Compound  Space group  System  Theory  Remark  Result  experiment
ordered Ga0.75Al0.25P0.875As0.125  P3m1, trigonal  -  DFT-LDA  doubtful: it includes the strain energy of another functional's geometry  ΔH_f -0.42 eV/atom  -
NTa  P-62m, hexagonal  -  DFT-LDA  -  mean density of states in a window of roughly ±0.2 eV centred on E_F 0.101 states/eV per atom  -
Fe3Co5Pt8  Amm2  -  EAM (force field)  -  volume per atom 12.9 Å^3/atom  -
rock-salt SeSn  -  -  DFT (PBEsol)  -  incompressibility 56 GPa  SeSn (Pnma): bulk modulus 31 GPa (isothermal)
BeSeTeZn  Pmm2, orthorhombic  +2.4% biaxial strain in the (100) plane  HSE06@PBE  -  calculated band gap 1.92 eV  -
ordered BaHf0.5Zr0.5O3  P4/mmm, tetragonal  -  DFT (r2SCAN)  -  electron band mass 0.53 m_0  -
SZn  P63/mmc, hexagonal  -  DFT (PBEsol)  -  calculated band gap 0.27 eV  SZn (zincblende, F-43m): band gap 3.54 eV (300 K, direct)
LuTeF  R-3m  -  DFT (PBEsol)  -  ΔH_f -2.43 eV/atom  -
Sn2Si4CGe5  Cm  -  DFT (PBEsol)  -  mean density of states in a window of roughly ±0.4 eV centred on E_F 0.127 states/eV per atom  -
ordered Cs0.5Rb0.5Cl  P-3m1, trigonal  -  DFT (PBEsol)  -  lowest optical phonon frequency at Γ (imaginary shown as negative) 47.57 cm^-1; ⟨ε_∞⟩ 2.470  -
AgAuBi2K4  C2/m, monoclinic  +1% biaxial strain in the (100) plane, other dimensions held  DFT (r2SCAN)  doubtful  electron band mass 0.26 m_0  -
Zr3Si3Sb8  P-6  -  optB88-vdW  -  mean density of states in a window of roughly ±0.4 eV centred on E_F 0.615 states/eV per atom  -